DFT results

## MnB$_{4}$ in Immm, #71, (001) biaxial strain, ε = +1.5%
PET-OMat-S (machine-learned potential) results
volume per atom: 7.5 Å3/atom
observed: unstrained MnB4 (C2/m): volume = 7.33 Å³/atom (diffraction)

## Ti$_{2}$NbMn$_{3}$ in P4/mmm, #123, -2.25% [001] uniaxial strain
r2SCAN meta-GGA results
volume per atom: 13.3 Å3/atom

## MgHgMn2Te4 in R3m
HSE12s results
remark: not the ground state
theoretical VBM–CBM gap: 1.29 eV

## BaV$_{2}$PbO$_{6}$ in P4/mmm, #123
r2SCAN meta-GGA results
net magnetization: 0.20 μB/atom

## D022 VAl$_{3}$, (110) biaxial strain, ε = -1%
DFT (PBEsol) results
near-Fermi-level density of states (DOS, window half-width ≈ 0.2 eV): 0.246 states/eV per atom
average Fermi velocity: 2.006 10⁵ m/s
energy relative to the unstrained structure: 3.140 meV per atom
average in-plane stress (tensile positive): -3.494 GPa

## Na$_{2}$H$_{4}$InO$_{4}$Cl in P4/nmm, #129
G0W0+BSE results
binding energy E$_{b}$ of the lowest-energy direct exciton: 1.376 eV
photon energy of the first optically allowed exciton resonance: 5.120 eV
n at 589 nm including e–h interaction: 1.640

## Nb$_{5}$Mo in P4/mmm, #123
MS2 results
near-Fermi-level density of states (DOS, window half-width ≈ 0.2 eV): 1.189 states/eV per atom

## RbKCu$_{4}$Cl$_{4}$I$_{2}$ in Pm, #6
r2SCAN meta-GGA results
remark: doubtful
harmonic average of the effective mass of holes over crystal directions: 2.965 m₀

## Cu2GaFeO4 in P-6m2
r2SCAN meta-GGA results
maximum local spin moment: 4.031 μ_B

## PtZn$_{7}$ in Fm$\bar{3}$m, #225, (110) biaxial strain, ε = +0.5%
WC results
near-Fermi-level density of states (DOS, window half-width ≈ 0.2 eV): 0.216 states/eV per atom

## In$_{5}$GaNAs$_{5}$ in Cm, #8, at a pressure of 4 GPa
r2SCAN meta-GGA results
volume per atom: 23.7 Å3/atom

## CaCo2Ga2 in I4/mmm, on the lattice of CaCo2Si2
HISS+SOC results
near-Fermi-level density of states (DOS, window half-width ≈ 0.2 eV): 0.394 states/eV per atom

## α-V$_{2}$O$_{5}$ in Pmmn, #59
r2SCAN meta-GGA results
theoretical VBM–CBM gap: 2.03 eV
observed: optical gap = 2.3 eV (orthorhombic layered (Pmmn), single crystal, 300 K, transmission EELS)

## Fe5CoNi in R3m
MEAM (force field) results
bulk modulus B$_{0}$: 183 GPa

## CuZnO$_{2}$ in P3m1, #156
SevenNet-l3i5 (machine-learned potential) results
remark: without LO-TO splitting
ω$_{max}$(Γ): 413 cm⁻¹

## Al$_{3}$Se$_{4}$ in R$\bar{3}$m, #166, in the In$_{3}$Se$_{4}$ lattice
r2SCAN-L results
near-Fermi-level density of states (DOS, window half-width ≈ 0.2 eV): 0.194 states/eV per atom

## Cs$_{3}$NaO$_{8}$ in C2/m, #12
DFT (PBEsol) results
near-Fermi-level density of states (DOS, window half-width ≈ 0.4 eV): 1.270 states/eV per atom
Hill shear modulus: 6.53 GPa
modulus of elasticity (Hill average): 17.97 GPa
isotropic Poisson ratio (VRH): 0.375
polycrystalline longitudinal sound velocity: 2.916 km/s
polycrystalline transverse sound velocity: 1.303 km/s

## Heusler Co2MnGa in Fm-3m
PBEsol+DMFT results
largest local d moment surviving at long times in the paramagnet: 3.298 μ_B
max. d-shell μ$_{inst}$: 3.509 μ_B

## PbCl2F in I4/mmm
AM05 results
formation energy per atom: -1.18 eV atom⁻¹

## TiPdNiAl in P-6m2, -1% biaxial strain in the (10-10) plane
PET-OMat-S (machine-learned potential) results
energy relative to the unstrained structure: 2.338 meV per atom
average in-plane stress (tensile positive): -2.523 GPa

## cubic Laves phase NbCo$_{2}$
r2SCAN-L results
volume per atom: 12.5 Å3/atom
observed: volume = 12.95 Å³/atom (diffraction)

## Cs2LiFeCl6 in Fm-3m
optPBE-vdW results
remark: not the ground state
formation energy per atom: -1.74 eV atom⁻¹

## Zr$_{2}$OsCo in R$\bar{3}$m, #166, +3% equibiaxial strain in (110), other strain components zero
HSE06 hybrid DFT results
remark: not the ground state
theoretical VBM–CBM gap: 0.00 eV

## Sr$_{4}$ZnCdSn$_{4}$O$_{2}$S$_{12}$ in P$\bar{4}$, #81, in the Sr$_{4}$ZnCdGe$_{4}$O$_{2}$S$_{12}$ lattice
r2SCAN meta-GGA results
remark: doubtful
harmonic average of the effective mass of holes over crystal directions: 0.631 m₀

## Pb$_{2}$Hg$_{2}$SeTe$_{3}$ in Pmm2, #25
revTPSS results
remark: doubtful: it includes the strain energy of another functional's geometry
formation energy per atom: -0.19 eV atom⁻¹

## Sc$_{6}$MgZnO$_{2}$ in Fm$\bar{3}$m, #225, (110) biaxial strain, ε = -0.8%
r2SCAN meta-GGA results
volume per atom: 17.0 Å3/atom

## bcc Pb
WC results
volume per atom: 29.9 Å3/atom
observed: Pb (Fm-3m): volume = 30.32 Å³/atom (diffraction)

## Ta$_{9}$Cu in Cmmm, #65
HSE06 hybrid DFT results
theoretical VBM–CBM gap: 0.00 eV

## Nb$_{3}$V$_{2}$W$_{3}$ in Immm, #71
r2SCAN meta-GGA results
Debye temperature (elastic): 341.2 K

## Mn$_{3}$NbFe$_{2}$ in P4/mmm, #123
DFT-LDA results
remark: doubtful: it relaxed to a cell whose proportions differ from the given one's by over 8%
volume per atom: 11.5 Å3/atom

## Y$_{2}$ZrC$_{3}$ in P$\bar{3}$m1, #164
DFT (PBEsol) results
near-Fermi-level density of states (DOS, window half-width ≈ 0.2 eV): 0.601 states/eV per atom

## TiVO$_{4}$ in I$\bar{4}$m2, #119
SevenNet-l3i5 (machine-learned potential) results
remark: without LO-TO splitting
ω$_{max}$(Γ): 489 cm⁻¹